Simulation summary

With PBEsol, we obtain for monoclinic K₂Na₂CuPdS₄ in No. 8 a density of states within about 0.4 eV of the Fermi level of 0.210 states/eV per atom and an energy of mixing from KNaPdS2 and KNaCuS2 in the Cmc21 structure of 2.201 meV/atom. Calculations on a neutral tantalum vacancy defect (next to 1 Ta, 3 Ti and 12 V) in trigonal TiTa₃V₈ in No. 156 (36 atoms per supercell) with vdW-DF3-opt2 yield a density of states within about 0.4 eV of the Fermi level of 1.238 states/eV per atom. With r2SCAN, we obtain for cubic HfGe in No. 225 a density of states within about 0.4 eV of the Fermi level of 0.220 states/eV per atom. Calculations on scandium replacing titanium in orthorhombic TiTa₄NbC₆ in No. 25 (site fraction 1/4) with PBEsol yield a density of states within about 0.4 eV of the Fermi level of 0.312 states/eV per atom. Calculations on hexagonal Y₂Pt₃Cu in No. 194 with AM05 yield a density of states within about 0.4 eV of the Fermi level of 0.425 states/eV per atom. With PBEsol, we obtain for a neutral Ba vacancy in BaSrPdAg in F-43m (32-atom cell) a density of states within about 0.4 eV of the Fermi level of 0.456 states/eV per atom. With r2SCAN, we obtain for Ir substituting for Co (site 1 of 7) in Rh5Co7 in P3m1 (14.3% Ir) a density of states within about 0.4 eV of the Fermi level of 0.988 states/eV per atom, a spin polarisation near the Fermi level of -25.13 %, a net spin moment of the cell of 14.21 μB and a largest spin moment on one atom of 2.170 μB. Calculations on sulfur replacing tellurium (3-fold site) in hexagonal Sb₂Te (site fraction 1/12) with r2SCAN (remark: doubtful) yield a density of states within about 0.4 eV of the Fermi level of 0.155 states/eV per atom. Calculations on Ca3RhZn3 in P-1 with HISS yield a density of states within about 0.4 eV of the Fermi level of 0.462 states/eV per atom. Calculations on a neutral Zr vacancy (site 2 of 2) in Zr4InSiC2 in P-6m2 (32-atom cell) with r2SCAN yield a density of states within about 0.4 eV of the Fermi level of 0.400 states/eV per atom. Calculations on a neutral aluminum vacancy defect in tetragonal ZnGa₈Al₂ in No. 123 (33 atoms per supercell) with LDA yield a density of states within about 0.4 eV of the Fermi level of 0.385 states/eV per atom. Calculations on manganese replacing nickel (4-fold site) in rhombohedral CuCo₃Ni₂S₈ in No. 160 (site fraction 1/4) with LDA yield a density of states within about 0.4 eV of the Fermi level of 0.519 states/eV per atom, a spin polarisation near the Fermi level of -2.39 %, a net spin moment of the cell of 1.539 μB and a largest spin moment on one atom of 1.760 μB. With PBEsol, we obtain for gallium replacing silicon (site 1 of 2) in monoclinic TaSiC₂ in No. 8 (site fraction 1/12) a density of states within about 0.4 eV of the Fermi level of 0.303 states/eV per atom. With r2SCAN, we obtain for neutral indium on the aluminum site (next to 6 In and 3 La) in trigonal LaInAl in No. 157 (27 atoms per supercell) a density of states within about 0.4 eV of the Fermi level of 0.560 states/eV per atom. Calculations on PtCoO2 in R-3m with AM05 yield a density of states within about 0.4 eV of the Fermi level of 0.302 states/eV per atom. Calculations on tantalum replacing indium in cubic PdIn in No. 221 (site fraction 1/16) with r2SCAN+SOC yield a density of states within about 0.4 eV of the Fermi level of 0.404 states/eV per atom. Calculations on monoclinic TaSn₂S₄Se₂ in No. 12 with r2SCAN+SOC yield a density of states within about 0.4 eV of the Fermi level of 0.239 states/eV per atom. In experiments on Sr4Fe4O11 (Cmmm), the ordered moment is 3.55 μB (for Fe, the largest, as the other Fe site stays paramagnetic). With r2SCAN, we obtain for orthorhombic Sr₄Fe₄O₁₁ in No. 65 (remark: not the ground state) a density of states within about 0.4 eV of the Fermi level of 0.185 states/eV per atom, a spin polarisation near the Fermi level of -41.28 % and a largest spin moment on one atom of 3.744 μB. Calculations on orthorhombic Ti₆Ir₅ in No. 65 with r2SCAN+SOC yield a density of states within about 0.4 eV of the Fermi level of 0.817 states/eV per atom. Experimentally, MnRhAs (P-62m) has an ordered moment of 3.55 μB (for Mn, roughly, at 6 K, by neutron diffraction). With r2SCAN, we obtain for hexagonal MnRhAs in No. 186 a density of states within about 0.4 eV of the Fermi level of 0.403 states/eV per atom, a spin polarisation near the Fermi level of 13.48 % and a largest spin moment on one atom of 3.944 μB. With HSE06, we obtain for neutral interstitial sulfur in rhombohedral Zr₃NbS₈ in No. 166 (24 atoms per supercell) a density of states within about 0.4 eV of the Fermi level of 0.291 states/eV per atom. With PBEsol, we obtain for nickel replacing zinc in hexagonal CaZnSi in No. 194 (site fraction 1/8) a density of states within about 0.4 eV of the Fermi level of 0.376 states/eV per atom. Calculations on a neutral molybdenum vacancy defect in tetragonal Sc₂MoCr in No. 99 (32 atoms per supercell) with PBEsol yield a density of states within about 0.4 eV of the Fermi level of 1.116 states/eV per atom. Calculations on tantalum replacing tungsten in D019 WIr₃ (25% Ta doping) with PBEsol yield a density of states within about 0.4 eV of the Fermi level of 0.509 states/eV per atom. Calculations on magnesium replacing indium in cubic BaInBi₄ in No. 216 (site fraction 1/4) with HSE06 (remark: doubtful) yield a density of states within about 0.4 eV of the Fermi level of 0.526 states/eV per atom. Calculations on monoclinic Pb₃CdSn₂Te₆ in No. 6 with r2SCAN yield a density of states within about 0.4 eV of the Fermi level of 0.072 states/eV per atom. With HSE06, we obtain for rhenium replacing manganese in tetragonal Hf₂MnB₂ in No. 127 (site fraction 1/6) a density of states within about 0.4 eV of the Fermi level of 0.250 states/eV per atom. With PBEsol, we obtain for a neutral gallium vacancy defect in trigonal URuGa in No. 157 (27 atoms per supercell) a density of states within about 0.4 eV of the Fermi level of 1.841 states/eV per atom, a spin polarisation near the Fermi level of 28.96 % and a largest spin moment on one atom of 1.063 μB. Calculations on tellurium replacing sulfur (site 6 of 6) in monoclinic TaWS₃Se in No. 6 (site fraction 1/12) with HSEsol (remark: doubtful: the cells may differ in a second way, such as a distortion that only some of them made, so their differences needn't come from the stated change) yield a density of states within about 0.4 eV of the Fermi level of 0.249 states/eV per atom. With v2-sregTM, we obtain for Se substituting for Ni (site 2 of 2) in La4Ni3O8 in I4/mmm (1 in 6) a density of states within about 0.4 eV of the Fermi level of 0.088 states/eV per atom, a net spin moment of the cell of 4.006 μB and a largest spin moment on one atom of 0.816 μB. With r2SCAN, we obtain for monoclinic MnFe₂Ni₂ in No. 12 a density of states within about 0.4 eV of the Fermi level of 0.756 states/eV per atom, a spin polarisation near the Fermi level of -53.98 % and a largest spin moment on one atom of 3.409 μB. Calculations on titanium replacing niobium in tetragonal NbPd₃Zn₂ in No. 123 (site fraction 1/4) with r2SCAN yield a density of states within about 0.4 eV of the Fermi level of 0.411 states/eV per atom.